Simulation summary

We ran r²SCAN+SOC on a sheet of AgCdSb3 (I4mm) (3 layers) (remark: doubtful) and found that its vacuum work function is 4.87 eV.
We ran PBEsol on TaMoCo6 (P-6m2) and found that its N(E) within ~0.4 eV of EF is 0.950 states/eV per atom.
When YGe2SbTe5 (P3m1, no. 156) is calculated with r2SCAN (remark: doubtful: it includes the strain energy of another functional's geometry), the formation energy from the elements is -0.49 eV atom⁻¹.
When chlorine on the tellurium site in Cd4Se3Te (P4/mmm, no. 123) (1/4 substitution) is calculated with PBEsol (remark: doubtful: the average over energy may be far from the value at the Fermi level itself, and can even change the other way), the N(E) within ~0.4 eV of EF is 0.153 states/eV per atom.
When a neutral tantalum antisite on the niobium site (site 1 of 3) in TaNb3N4 (Pmm2, no. 25) (relative to the pure elements, supercell of 32 atoms) is calculated with PBEsol, the formation energy is 0.03 eV.
We ran PBE on the (111) surface plane of L12 LaPb3 (d_slab = 8.6 Å) and found that its ⟨dNN⟩ is 3.442 Å, its distance between the top and bottom atomic planes of the slab is 5.903 Å and its shortest interatomic distance d_min is 3.348 Å.
When an isolated sheet of Zr2TiS3Se3 (R3, no. 146) (number of layers: 2) is calculated with LDA (remark: doubtful), the E_vac − E_VBM is 5.81 eV.
We ran r2SCAN on aluminum on the zinc site (next to 3 S and 1 Se) in Zn2SSe (R3m, no. 160) (1/14 substitution) and found that its calculated widest DOS gap near the Fermi level EF is 1.963 eV and its calculated electronic gap between occupied and empty levels is 0.000 eV.
When gallium on the tin site (next to 6 S) in Sn3S4Se2 (P-3m1, no. 164) (1/12 substitution) is calculated with PBE+D3(BJ), the lattice parameter a is 3.726 Å, the lattice constant c is 17.15 Å, the average distance from the impurity site to the 6 nearest atoms is 2.518 Å and the volumetric strain based on volume per atom is -3.273 %.
When Cs6Cl5Br (Cmmm) is calculated with PBE, the average high-frequency dielectric constant is 2.962.
When the (11-20) surface plane of Sn2AsI (R-3m, no. 166) (d_slab = 6.4 Å) is calculated with RPBE (remark: doubtful: it includes the strain energy of another functional's geometry), the specific surface energy is 0.27 J/m².
We ran r2SCAN on Cd6TeSSe4 (Cm, no. 8) and found that its me* is 0.10 m₀.
When Cs2PdHgCl6 (I4/mmm) is calculated with PW91, the average volume per atom is 31.3 Å3/atom. Experimentally, it has a volume of 30.03 Å³/atom (diffraction).
We ran PBE on the (11-20) surface plane of Zr2IrAuSn2 (R3m, no. 160) (d_slab = 11.3 Å) (remark: doubtful: it includes the strain energy of another functional's geometry) and found that its specific surface energy is 1.62 J/m².
We ran HSE06+D3(BJ)-ATM on the (11-20) surface plane of LaY4N5 (R-3m, no. 166) (d_slab = 7.0 Å) and found that its E_vac − E_CBM is 1.47 eV.
We ran LDA on C substituting for N in Zn2NCl (P3m1) (under +2% of biaxial strain in the (0001) plane (on the ordered crystal's own axes), 11.1% C) (remark: doubtful: the moment doesn't fit the electron count, so bands are partly filled on this k-mesh) and found that its total spin moment ms of the cell is 0.556 μB and its highest spin magnetic moment among all atomic sites is 0.171 μB.